DFT results

the Be-Zn compound Be5Zn (P6/mmm, hexagonal) was studied in vdW-DF-cx (remark: doubtful: the result may have an error that comes from the set-up or the analysis), where its elastic constant C44 equals 209.9 GPa, its Poisson's ratio (Hill average) equals 0.181, its longitudinal speed of sound in a polycrystal equals 10.67 km/s, its transverse speed of sound in a polycrystal equals 6.662 km/s and its elastic Debye temperature equals 1039 K. Within PET-OMat-S (machine-learned potential), Cu2GaAlTe4 (I-4) is found to have an elastic constant C44 of 30.68 GPa. Within PET-MAD-S 1.6 (machine-learned potential), GaAlAsSb (P3m1, trigonal) is found to have an elastic constant C44 of 27.83 GPa, a Poisson's ratio (Hill average) of 0.260, a Vickers hardness (empirical estimate) of 5.131 GPa, a longitudinal speed of sound in a polycrystal of 4.716 km/s, a transverse speed of sound in a polycrystal of 2.686 km/s and an elastic Debye temperature of 300.6 K. Experimentally, BN (P63mc) has a Knoop hardness of 33.3 GPa (Knoop microhardness), a longitudinal speed of sound of 16000 m/s (wurtzite, orientational average, inelastic X-ray scattering), a transverse speed of sound of 11450 m/s (wurtzite, orientational average, inelastic X-ray scattering) and a Debye temperature of 1460 K (w-BN (wurtzite)). Experimentally, BN (cubic, F-43m) has a Poisson's ratio of 0.15. w-BN (P63mc) was studied in SevenNet-l3i5 (machine-learned potential), where its elastic constant C44 equals 243.3 GPa, its Poisson's ratio (Hill average) equals 0.206, its Vickers hardness (empirical estimate) equals 41.93 GPa, its longitudinal speed of sound in a polycrystal equals 14.73 km/s, its transverse speed of sound in a polycrystal equals 8.966 km/s and its elastic Debye temperature equals 1626 K. In the lab, Pd (Fm-3m) shows a C44 of 71.2 GPa (fcc, 0 K), a Poisson's ratio of 0.393 (polycrystal, static optical interferometry), a longitudinal speed of sound of 4540 m/s (fcc, 293 K), a transverse speed of sound of 1900 m/s (fcc) and a Debye temperature of 274 K (compiled low-temperature limit). Within DFT-r2SCAN, Pd (palladium) is found to have an elastic constant C44 of 63.05 GPa, a Poisson's ratio (Hill average) of 0.394, a longitudinal speed of sound in a polycrystal of 4.511 km/s, a transverse speed of sound in a polycrystal of 1.884 km/s and an elastic Debye temperature of 257.7 K. Sb2Te2ClI (P3m1, trigonal) was studied in PET-OMAD-S+D3(BJ) (machine-learned potential), where its elastic constant C44 equals 17.89 GPa and its Poisson's ratio (Hill average) equals 0.304. Within MACE-MPA-0 (machine-learned potential), Cd3Mn2Te5 (cadmium manganese telluride) (R-3m, rhombohedral) (remark: not the ground state) is found to have an elastic constant C44 of 8.70 GPa. Within Stillinger-Weber (force field), Hg4SeTe3 (P-4m2) is found to have an elastic constant C44 of 18.53 GPa, a Poisson's ratio (Hill average) of 0.346, a longitudinal speed of sound in a polycrystal of 2.819 km/s, a transverse speed of sound in a polycrystal of 1.367 km/s and an elastic Debye temperature of 143.7 K. In the lab, V (Im-3m) shows a C44 of 43.2 GPa (bcc, 298 K), a Poisson's ratio of 0.36 (293 K), a longitudinal speed of sound of 6 km/s (polycrystal, 293 K), a transverse speed of sound of 2.8 km/s and a Debye temperature of 380 K (low-temperature value). Within WC, V (vanadium) (Im-3m, cubic) is found to have an elastic constant C44 of 19.32 GPa, a Poisson's ratio (Hill average) of 0.420, a longitudinal speed of sound in a polycrystal of 6.092 km/s, a transverse speed of sound in a polycrystal of 2.258 km/s and an elastic Debye temperature of 324.7 K. Within MACE-MPA-0 (machine-learned potential), Fe3Pt2Ni3 (P4mm) is found to have an elastic constant C44 of 115.7 GPa. TaP (tantalum phosphide) (I4_1md, tetragonal) was studied in DFT-PBEsol, where its elastic constant C44 equals 113.7 GPa, its Poisson's ratio (Hill average) equals 0.268, its longitudinal speed of sound in a polycrystal equals 5.790 km/s, its transverse speed of sound in a polycrystal equals 3.262 km/s and its elastic Debye temperature equals 433.7 K. ordered Cd0.5Zn0.5Te (P3m1, trigonal) was studied in PET-OMAD-S (machine-learned potential), where its elastic constant C44 equals 15.21 GPa, its Poisson's ratio (Hill average) equals 0.323, its longitudinal speed of sound in a polycrystal equals 3.378 km/s, its transverse speed of sound in a polycrystal equals 1.728 km/s and its elastic Debye temperature equals 183.3 K.